C9H4Cl3IO in P-1 was studied in HSE06+D3(BJ), where its computed minimum direct energy gap equals 4.448 eV and its hole effective mass (harmonic mean over directions) equals 2.372 m0. Within HSE06, MgHg4SeTe4 in Imm2 (on the lattice of CdHg4SeTe4) is found to have a computed minimum direct energy gap of 0.375 eV. wollastonite-type calcium metagermanate was studied in HSE06, where its computed minimum direct energy gap equals 5.516 eV. Within mBJ, InGeS3 in C2/m (at 1 GPa) is found to have a computed minimum direct energy gap of 1.550 eV. Within ωB97X, the sodium silver aluminum chloride NaAg2AlCl6 in R3 (+2.4% biaxial strain in the (10-10) plane) is found to have a computed minimum direct energy gap of 9.168 eV. BaSrSe2O8 in P-3m1 was studied in LMBJ, where its computed minimum direct energy gap equals 6.554 eV. Within LDA, C32H34N2O2S2 in P-1 (at 4.5 GPa) is found to have a computed minimum direct energy gap of 0.920 eV. Cd3Be2SSe4 in R3m was studied in HSE06, where its computed minimum direct energy gap equals 1.893 eV. Within HSE06, the strontium cadmium antimonide Sr2CdSb2 in Cmc2_1 is found to have a computed minimum direct energy gap of 1.282 eV. the gold cobalt oxide AuCoO2 in P6_3/mmc was studied in BLYP, where its computed minimum direct energy gap equals 0.696 eV. Within HISS, C6H8N2O2Se in P21/c is found to have a computed minimum direct energy gap of 4.278 eV and a hole effective mass (harmonic mean over directions) of 4.584 m0. the lithium bismuth oxide LiBiO2 in P4/nmm was studied in DD-RSH-CAM, where its computed minimum direct energy gap equals 1.945 eV and its median ħω of optical transitions equals 5.622 eV. In the lab, N2 (Pa-3) shows an optical gap of 8.5 eV (film, 6 K, VUV absorption). Within B3PW91, elemental nitrogen (N) in P-1 (at 1 GPa) is found to have a computed minimum direct energy gap of 9.189 eV. Within PBEsol, Cs3NbO2S2 in Imm2 is found to have a computed minimum direct energy gap of 3.032 eV. Within SCAN+rVV10, MgCu2SiSSe3 in Cm (+1.6% biaxial strain in the (001) plane) is found to have a computed minimum direct energy gap of 1.302 eV. the hafnium palladium selenide HfPd2Se6 in C2/m was studied in HSE06, where its computed minimum direct energy gap equals 1.028 eV. PdTeO3 in P2_1/m (+1% biaxial strain in the (001) plane) was studied in HSE12, where its computed minimum direct energy gap equals 3.077 eV and its median ħω of optical transitions equals 7.788 eV. Within HSE06, the silver cadmium aluminum sulfide AgCd2AlS4 in I-42m is found to have a computed minimum direct energy gap of 2.540 eV, an isotropic shear modulus μ (Hill approximation) of 20.26 GPa, a VRH Young's modulus of 54.84 GPa, an elastic stiffness constant C11 of 80.13 GPa, an elastic stiffness constant C12 of 54.02 GPa and an elastic stiffness constant C13 of 54.41 GPa. Within HSE12, SiCl3 in R-3 (-0.8% biaxial strain in the (0001) plane) is found to have a computed minimum direct energy gap of 6.973 eV. Within rev-vdW-DF2, the rubidium potassium lead phosphide RbKPb2P2 in P3m1 is found to have a computed minimum direct energy gap of 0.752 eV. SnZrGe2O8 in P-42m was studied in TASK, where its computed minimum direct energy gap equals 2.673 eV. Within r2SCAN, K2TeCl4Br2 in I4/mmm is found to have a computed minimum direct energy gap of 2.720 eV. When unstrained SrTiO3 (perovskite, Pm-3m) is measured, the smallest direct gap is 3.75 eV (ellipsometry). cubic SrTiO3 in Pm-3m (-1.2% biaxial strain in the (111) plane) was studied in HSE06, where its computed minimum direct energy gap equals 3.684 eV. Within HLE17, the lead zinc telluride Pb3ZnTe4 in R-3m is found to have a computed minimum direct energy gap of 1.102 eV.